crystal, symmetry, system, functional, remark, result, experiment
NbWMo2S8, P1, "As_{S} (site 5 of 8), site fraction 1/24", PBE+D3(BJ), doubtful, density of states within about 0.4 eV of the Fermi energy 0.299 states/eV per atom, -
delafossite silver indium oxide, -, -, PBE, -, theoretical widest DOS gap near the Fermi level E_F 0.217 eV; theoretical electronic gap between occupied and empty levels 0.217 eV, "band gap = 2.1 eV (3-layer polytype, powder, diffuse reflectance)"
gallium monosulfide, R-3m, "two-dimensional crystal, 2-layer-thick film", PBE+D3(BJ), -, electron affinity χ 3.8 eV, -
Ag5HgSbO6, P-31c, "neutral Ag vacancy (3-fold site), 26-atom cell", r²SCANh, doubtful, total spin magnetic moment of the cell 0.014 μ_B; max. atomic spin moment m_s 0.003 μ_B, -